With HSE06, we obtain for a substitutional N impurity at the O site (NO) (site 7 of 8) in ordered Hf0.5Ti0.5GeO4 in Pm (1 out of 32) a calculated widest gap in the density of states around EF of 3.406 eV, a calculated energy separation between the highest filled and lowest empty states of 3.406 eV, a net magnetic moment of the simulation cell (spin only) of 1 μ_B and a highest spin magnetic moment among all atomic sites of 0.731 μ_B.
With HSE06, we obtain for a substitutional P impurity at the O site (PO) in quicklime in P6_3/mmc (1 out of 16) a calculated widest gap in the density of states around EF of 1.656 eV, a calculated energy separation between the highest filled and lowest empty states of 1.393 eV, a net magnetic moment of the simulation cell (spin only) of 1 μ_B and a highest spin magnetic moment among all atomic sites of 0.563 μ_B. Experimentally, undoped CaO (Fm-3m) has a band gap of 6.9 eV (direct, from optical data).
With WC, we obtain for In3Ga2AlN6 in P2 a calculated widest gap in the density of states around EF of 0.723 eV and a calculated energy separation between the highest filled and lowest empty states of 0.723 eV.
Calculations on a neutral O-site vacancy (VO) (3-fold site) in BaNiSe2O8 in R-3 (36-site supercell) with HISS yield a calculated widest gap in the density of states around EF of 5.451 eV, a calculated energy separation between the highest filled and lowest empty states of 5.451 eV, a net magnetic moment of the simulation cell (spin only) of 6 μ_B and a highest spin magnetic moment among all atomic sites of 1.795 μ_B.
With HSE06, we obtain for a substitutional Re impurity at the Ni site (ReNi) in trirutile nickel tantalate (1 out of 4) (remark: doubtful) a calculated widest gap in the density of states around EF of 1.559 eV.
Calculations on Ba4Bi2O in P2_1/m with HSE06 yield a calculated widest gap in the density of states around EF of 0.951 eV and a calculated energy separation between the highest filled and lowest empty states of 0.951 eV.
Calculations on LiSr2SiO4F in P2_1/m with r2SCANh yield a calculated widest gap in the density of states around EF of 6.709 eV and a calculated energy separation between the highest filled and lowest empty states of 6.709 eV.
Calculations on Fe substituting for Pt in Ba4PtO6 in R-3c (1 in 4) with DD-r2SCANH (remark: doubtful: the run may have ended in a false, metastable or unconverged electronic or spin state) yield a calculated widest gap in the density of states around EF of 2.981 eV and a calculated energy separation between the highest filled and lowest empty states of 0.000 eV.
With r2SCAN, we obtain for a substitutional Cd impurity at the Si site (CdSi) in tribarium silicate in I4/mcm (1 out of 4) a calculated widest gap in the density of states around EF of 3.950 eV and a calculated energy separation between the highest filled and lowest empty states of 0.000 eV.
Calculations on a substitutional Zn impurity at the Ta site (ZnTa) in rhombohedral double perovskite Ba2BiTaO6 (1 out of 4) with r2SCAN yield a calculated widest gap in the density of states around EF of 2.154 eV and a calculated energy separation between the highest filled and lowest empty states of 0.000 eV. Experimentally, Ba2BiTaO6 (R-3) has a band gap of 3.2 eV (film, 40 nm, optical absorption).
With PBEsol, we obtain for a substitutional O impurity at the N site (ON) (site 3 of 4) in ordered In0.5Ga0.5N in Pc (1 out of 16) a calculated widest gap in the density of states around EF of 0.313 eV and a calculated energy separation between the highest filled and lowest empty states of 0.000 eV. Experimentally, In0.5Ga0.5N (alloy, wurtzite, P63mc) has a band gap of 1.75 eV (film, 295 K, optical absorption).
With DD-r2SCANH, we obtain for ordered Cd0.5Hg0.25Zn0.25S in P1 a calculated widest gap in the density of states around EF of 1.995 eV and a calculated energy separation between the highest filled and lowest empty states of 1.995 eV.